Computed values

hybrid DFT (HSE06) gives mercury on the gallium site in orthorhombic CdGaNO (Pca21) (1/8 substitution) a calculated largest gap near E_F of 1.145 eV, a calculated HOMO-LUMO gap of 1.145 eV, a net μ_spin per cell of 1 Bohr magnetons and a largest local magnetic moment (spin contribution) of 0.562 Bohr magnetons.

DFT (PBEsol) gives a neutral boron interstitial defect in tetragonal MgTi2Rh3 (P4/mmm) (24 atoms per supercell, pure elements as reference) a defect formation enthalpy ΔH_f of 1.57 eV.

DFT (LDA) gives a slab cut parallel to the (100) plane of SrZn2As2 (slab thickness of about 8 Å, indexed in the ordered cell, As atoms nearest the surface replaced with P) an electron affinity χ of 3.20 eV.

PET-OMat-S (machine-learned potential) gives FeIn2S4 (I-42m) a C44 of 24.36 GPa, a Poisson's ratio (Hill) of 0.266, a longitudinal acoustic velocity (polycrystalline average) of 3.716 km s⁻¹, a transverse acoustic velocity v_T in polycrystalline form of 2.098 km s⁻¹ and a Debye temperature from elastic wave velocities of 237.4 K.

DFT (r2SCAN) predicts that tungsten on the manganese site (next to 4 Co and 4 Mn) in cubic Mn2CoAl (F-43m) (1/16 substitution) (remark: doubtful) has a ΔE_sub of 0.74 eV.

PET-OMAD-S (machine-learned potential) gives monoclinic Pb3Hg3SeTe5 (Cm) a V/N of 34.7 A^3/atom.

r2SCAN+SOC gives a (101)-oriented surface of tetragonal W5Mo (P4/mmm) (12.0 Å slab) a vacuum work function of 4.11 eV.

DFT (r2SCAN) predicts that a neutral oxygen monovacancy (site 2 of 3) in monoclinic Mn3TeO8 (C2/m) (36 atoms per supercell, pure elements as reference) (remark: not the ground state) has a defect formation enthalpy ΔH_f of 2.96 eV.

DFT (r2SCAN) predicts that Hf4Zr2CO2 (C2/m) has a calculated band-gap energy of 0.00 eV.

DFT (r2SCAN) gives orthorhombic AgF2 (Pbcn) a V/N of 13.8 A^3/atom. As measured, AgF2 (Pbca) has a volume of 13.59 Å³/atom (diffraction).

r2SCAN+D3(BJ) predicts that Zr3SSe3Te2 (Cm) has a V/N of 27.1 A^3/atom.

DFT (PBEsol) gives orthorhombic Sr4MgLa (Amm2) a mean density of states in a window of roughly ±0.4 eV centred on E_F of 1.469 states/eV per atom.

DFT (r2SCAN) predicts that a sheet of Zr2SeTe3 (Pm) (2 layers) has a mean density of states in a window of roughly ±0.2 eV centred on E_F of 0.153 states/eV per atom.

PBE0 predicts that monoclinic SnSi2 (P2/m) has a calculated largest gap near E_F of 1.117 eV and a calculated HOMO-LUMO gap of 1.117 eV.

r2SCAN+D4 predicts that a neutral phosphorus monovacancy (site 2 of 3) in orthorhombic In2PAs (Pmm2) (32-atom simulation cell) (remark: doubtful: the moment doesn't fit the electron count, so bands are partly filled on this k-mesh) has a net μ_spin per cell of 0.778 Bohr magnetons and a largest local magnetic moment (spin contribution) of 0.103 Bohr magnetons.

hybrid DFT (HSE06) predicts that the (001) surface of Bi3GaO6 (P21/c) (8.1 Å film) (remark: doubtful: it includes the strain energy of another functional's geometry) has a surface energy of 0.06 J m-2.

DFT (PBEsol) predicts that a neutral Pd-on-Si antisite in HfPdSi (Pnma) (24-atom cell, from the pure elements) has a defect formation enthalpy ΔH_f of 2.06 eV.

DFT (PBEsol) gives a (10-11)-oriented surface of rhombohedral Ti2Se3 (R-3c) (5.2 Å slab) a surface energy of 0.59 J m-2.

DFT (PBEsol) gives the (100) surface of CdAs2 (P21/c) (9.6 Å film) an ionization potential (IP) of 4.32 eV.

DFT (LDA) predicts that a nanosheet of monoclinic HfSbS4 (C2/m) (1 monolayer) (remark: doubtful: it includes the strain energy of another functional's geometry) has a ΔE_f of -0.91 eV per atom.

DFT (PBEsol) predicts that Al4AsSb3 (P3m1) has a ΔE_f of -0.17 eV per atom.

r2SCAN+rVV10 predicts that a neutral chromium monovacancy in tetragonal TiCrN (P4/nmm) (24-atom simulation cell) (remark: doubtful) has a mean density of states in a window of roughly ±0.4 eV centred on E_F of 0.405 states/eV per atom, a spin polarization P close to the Fermi level of -3.38 %, a net μ_spin per cell of 2.512 Bohr magnetons and a largest local magnetic moment (spin contribution) of 1.998 Bohr magnetons.

DFT (r2SCAN) gives orthorhombic Ba2Mg2SiGe (Pmc21) (remark: doubtful: the gap is so narrow that the bands may be inverted) a direction-averaged hole mass m_h (harmonic mean) of 0.223 m₀.

PET-OMat-S (machine-learned potential) gives orthorhombic KTl2Br3 (Immm) (remark: without LO-TO splitting) a highest-frequency Γ mode without LO–TO splitting of 104 cm-1.

BEEF-vdW gives the (001) surface of LaRh4In6 (I-42m) (14.9 Å film) a vacuum work function of 4.27 eV.

PET-OMat-S (machine-learned potential) gives Nb3Mo2CrN6 (C2/m) (remark: not the ground state) an isotropic shear modulus μ (Hill approximation) of 174.8 GPa, an E_Hill of 435.5 GPa, a Poisson's ratio (Hill) of 0.245, a longitudinal acoustic velocity (polycrystalline average) of 8.020 km s⁻¹, a transverse acoustic velocity v_T in polycrystalline form of 4.659 km s⁻¹ and a Debye temperature from elastic wave velocities of 704.6 K.

hybrid DFT (HSE06) gives trigonal SrInSnH (P3m1) a calculated band-gap energy of 0.79 eV.

hybrid DFT (HSE06) predicts that a neutral aluminum monovacancy in orthorhombic ScGa2AlN4 (Amm2) (32-atom simulation cell) (remark: doubtful: the moment doesn't fit the electron count, so bands are partly filled on this k-mesh) has a calculated largest gap near E_F of 1.348 eV, a calculated HOMO-LUMO gap of 0.000 eV, a net μ_spin per cell of 2 Bohr magnetons and a largest local magnetic moment (spin contribution) of 0.678 Bohr magnetons.

DFT (PBEsol) gives monoclinic InAl4PAs4 (Cm) a wavenumber of the lowest-lying optical phonon at the Brillouin zone centre (negative if imaginary) of 56.85 cm-1.

PET-OMat-S (machine-learned potential) gives bismuth on the silicon site (site 4 of 4) in monoclinic CoPd3Si4 (Pm) (1/16 substitution) a ΔE_sub of 2.01 eV.

r2SCAN+rVV10 predicts that a neutral oxygen monovacancy in tetragonal K5CoSeO2 (P4/mmm) (36 atoms per supercell, pure elements as reference) has a defect formation enthalpy ΔH_f of 6.21 eV.

PBEsol+D3(BJ) predicts that the (110) surface of BaSr3S4 (P4/mmm) (12.2 Å film) has an electron affinity χ of 1.72 eV.